Calculated properties

## ZnCoP2O7 in P1, triclinic
HISS results
calculated band-gap energy: 6.4 eV

## FeMn3B2 in Fmm2, orthorhombic, +2% biaxial (001) strain at constant perpendicular cell length
DFT (PBEsol) results
remark: without LO-TO splitting
highest phonon wavenumber at q = 0 (without LO–TO splitting): 592 cm⁻¹

## W4AuSnC2 in P-6m2
PET-OMAD-S (machine-learned potential) results
lowest optical phonon frequency at Γ (imaginary shown as negative): 34.91 cm⁻¹

## RuSn4P4 in P1, triclinic
DFT (r2SCAN) results
conduction-band effective mass: 0.25 mₑ

## MgZnO2 in Cmmm, orthorhombic, (001) biaxial strain, ε = -0.5%
DFT (r2SCAN) results
longest O–X distance (X = first-shell neighbor): 2.008 angstrom
strain along the (001) plane normal: 0.504 %

## zircon-type YVO4, (001) biaxial strain, ε = -4.5%
DFT (r2SCAN) results
lowest optical phonon frequency at Γ (imaginary shown as negative): -75.92 cm⁻¹
average high-frequency dielectric constant: 4.107
directionally averaged long-wavelength refractive index: 2.027
birefringence Δn (ne − no): 0.175
experiment: unstrained YVO4 (tetragonal, I41/amd): refractive index 2.1 (single crystal, average index), size of the birefringence 0.23 (single crystal, at 589 nm)

## Ga2At3 in I41/amd, tetragonal, (110) biaxial strain, ε = +1.5%
TPSS results
calculated band-gap energy: 0.0 eV

## FeNi4 in Immm, orthorhombic
DFT (r2SCAN) results
N(E) within ~0.2 eV of EF: 0.917 states/eV per atom
spin polarization around the Fermi energy: -69.01 %
maximum atom-resolved spin moment: 3.048 μ_B

## Co2N in Pnnm, +5.4% shear strain between [001] and [100]
vdW-DF-C09 results
N(E) within ~0.2 eV of EF: 0.931 states/eV per atom
energy relative to the unstrained structure: 8.835 meV per atom
σ_shear: 5.847 GPa

## ScPt2Zn2Ga2 in R-3m
DFT (PBEsol) results
lowest optical phonon frequency at Γ (imaginary shown as negative): 70.36 cm⁻¹
phonon-induced electrical resistivity parallel to the basal plane at 300 K: 12.50 micro-ohm cm
phonon contribution to the c-axis resistivity at 300 K: 51.83 micro-ohm cm
EPC constant λ: 0.438
average distance an electron travels between collisions at 300 K: 7.818 nm

## Cl3F in Cmc21, orthorhombic, at 6 gigapascals
PBEsol+D3 results
remark: without LO-TO splitting
highest phonon wavenumber at q = 0 (without LO–TO splitting): 462 cm⁻¹

## CaNb2Pt2 in I4/mmm, tetragonal
PET-OMat-S (machine-learned potential) results
atomic volume: 21 Å^3/atom

## NiPtAl2 in P4/mmm, tetragonal, constrained to the RuPtAl2 lattice
LAK results
N(E) within ~0.2 eV of EF: 0.403 states/eV per atom
average vF: 6.979 10⁵ m/s
maximum atom-resolved spin moment: 0.000 μ_B

## ZrTiPd in I4mm, tetragonal
EAM (force field) results
remark: doubtful: it relaxed to a cell whose proportions differ from the given one's by over 8%
atomic volume: 19 Å^3/atom

## BSi2As in I-42d
hybrid DFT (HSE06) results
calculated band-gap energy: 0.6 eV

## In5P3As2 in C2
MACE-MPA-0 (machine-learned potential) results
formation energy from the elements: -0.2 eV per atom

## Sr2CaI6 in P-62m, hexagonal
DFT (PBEsol) results
ε(0): 14

## RuPtO4 in Cmmm, orthorhombic, at 2 gigapascals
HSE12s+SOC results
remark: doubtful
calculated band-gap energy: 1.2 eV

## CuV2O6 in P-1
r2SCAN+rVV10 results
maximum atom-resolved spin moment: 0.677 μ_B
experiment: ordered moment 0.7 μB (triclinic, for Cu, 0 K, powder neutron diffraction with NMR extrapolation)

## SrLaIr in Cmcm, on the lattice of SrLaCo
MACE-MPA-0 (machine-learned potential) results
remark: without LO-TO splitting
highest phonon wavenumber at q = 0 (without LO–TO splitting): 125 cm⁻¹

## ZrTa3Ge2 in I4mm, tetragonal
DFT (PBEsol) results
atomic volume: 18 Å^3/atom

## WCo3Al2 in P4/mmm, tetragonal, (001) biaxial strain, ε = -1.5%
EAM (force field) results
remark: doubtful: it relaxed to a cell whose proportions differ from the given one's by over 8%
atomic volume: 14 Å^3/atom

## ZnO in P3m1, +2.4% biaxial strain in the (0001) plane, other dimensions held
DFT (PBEsol) results
energy relative to the unstrained structure: 13.35 meV per atom
mean in-plane stress (negative in compression): 7.229 GPa

## SnPtS2TeSe in C2/m
r2SCAN+D3(BJ) results
remark: without LO-TO splitting
highest phonon wavenumber at q = 0 (without LO–TO splitting): 313 cm⁻¹

## ZrAgZn2 in Fm-3m, cubic
DFT (PBEsol) results
elastic stiffness constant C44: 61.65 GPa
direction-averaged Drude plasma frequency: 4.731 eV
direction-averaged ρλ: 12.50 10⁻¹⁶ Ω m²
Hill-averaged Poisson ratio: 0.331
longitudinal sound velocity vl (polycrystalline): 4.620 km/s
transverse acoustic velocity vT in polycrystalline form: 2.321 km/s

## MgYIr2Ga2 in P-3m1, trigonal
DFT (PBEsol) results
remark: without LO-TO splitting
highest phonon wavenumber at q = 0 (without LO–TO splitting): 301 cm⁻¹

## CsInBr2 in R-3m, rhombohedral
hybrid DFT (HSE06) results
calculated smallest direct gap: 3.685 eV

## chalcopyrite AgAlS2, (001) biaxial strain, ε = -1.2%
PBEsol+D3(BJ) results
atomic volume: 20 Å^3/atom
experiment: unstrained AgAlS2 (I-42d): volume 20.80 Å³/atom (diffraction)

## CdSiN2 in I-42d, -2.25% biaxial strain in the (001) plane, other dimensions held
DFT (r2SCAN) results
energy relative to the unstrained structure: 17.87 meV per atom
mean in-plane stress (negative in compression): -10.97 GPa

## Hf3S4Se2 in P3m1
rev-vdW-DF2 results
calculated band-gap energy: 0.7 eV

## SeOF2 in P1, at 3 GPa
rVV10 results
longest O–X distance (X = first-shell neighbor): 1.619 angstrom
volume change: -14.75 %

## HfTaNbC3 in P3m1, trigonal
DFT (PBEsol) results
calculated band-gap energy: 0.0 eV